Formula & Symmetry & System & Theory & Remark & Average volume per atom [Å³/atom] & measured \\
\hline
Ni7 Pt1 Sn8 & #164 & -0.75% axial strain in the [1-100] direction & r2SCAN & - & 17.4 & - \\
Hf4 La1 O14 Y3 & #166 & - & PBEsol & - & 13.0 & - \\
C4 Ta1 Ti2 V3 & #164 & at 12 GPa & HSE06 & - & 10.9 & - \\
Mn1 Ni1 Sb2 & #164 & - & PET-OMat-S (machine-learned potential) & not the ground state & 18.8 & - \\
ordered SnSe0.5Te0.5 & #8 & - & rev-vdW-DF2 & - & 29.9 & - \\
CaMg2Ge2 & I4/mmm & - & OFR2 & - & 21.6 & - \\
Fe13Ge3 & Pm-3m & +1.5% uniaxial strain along [111] & PBEsol & - & 11.2 & - \\
B1 Co2 & #140 & at 5 GPa & r2SCAN & - & 8.4 & B1 Co2 (I4/mcm) at ambient pressure: volume = 8.85 Å³/atom (diffraction) \\
Ba1 Bi2 O7 Sc2 & #155 & - & HSE06 & - & 20.5 & - \\
Cd6 S1 Se6 Sn2 Te1 & #44 & - & r2SCAN & - & 24.4 & - \\
Al2 Co1 Cu2 Nb1 & #51 & -1% axial strain in the [010] direction & r2SCAN+rVV10 & - & 12.9 & - \\
Br1 C1 N1 & #59 & +1.6% isotropic strain within the (010) plane & HSE06+D3 & - & 24.3 & - \\
Pb7 S6 Se2 Sn1 & #10 & -1.5% isotropic strain within the (100) plane & HSE06 & - & 26.5 & - \\
SrLi2Se2 & I41/amd & - & PBEsol & - & 24.7 & - \\
Pd1 Pt5 & #12 & - & PET-OMat-S (machine-learned potential) & - & 15.5 & - \\
As1 In3 N2 & #119 & - & PET-OMAD-S (machine-learned potential) & - & 19.1 & - \\
C18H4F4N4S4 & P-1 & at 1 GPa & HSE06+D3 & - & 11.7 & C18H4F4N4S4 (P-1) at ambient pressure: volume = 12.15 Å³/atom (93 K, diffraction) \\
Se4 W3 & #148 & - & MACE-MPA-0 (machine-learned potential) & - & 22.3 & - \\
La3Mg4Sc & P4/mmm & - & HSEsol & - & 28.6 & - \\
As2 Bi1 K4 Mg4 Sb1 & #107 & - & HSE06 & - & 29.9 & - \\
Ta1 Ti2 & #227 & - & PBEsol & - & 16.8 & - \\
YTi2N3 & I4/mmm & +2% biaxial strain in the (001) plane & TM & - & 11.6 & - \\
Pd3 S1 Se4 Te1 & #156 & - & rev-vdW-DF2 & - & 20.2 & - \\
W & #227 & +0.75% isotropic strain within the (001) plane & GFN1-xTB (tight binding) & - & 18.5 & unstrained W (Im-3m): volume = 15.85 Å³/atom (298 K, diffraction) \\